Computed values

- orthorhombic Ni4B3: hybrid DFT (HSE06) lattice constant a 11.844 Å, lattice constant b 2.961 Å, lattice constant c 6.503 Å [measured: a = 11.954, b = 2.982, c = 6.568 Å (diffraction, on the paper's own axes)]
- otavite (CdCO3) in R-3c: r2SCANh energy of formation -1.52 eV per atom [measured: formation enthalpy -1.556 eV/atom]
- tetragonal Na3SbS4 in P-421c: DFT-PBE volume 24.1 Å³ per atom [measured: volume 23.39 Å³/atom (diffraction)]
- rock-salt NaF in Fm-3m: revPBE electronic permittivity 1.82 [measured: electronic permittivity 1.74]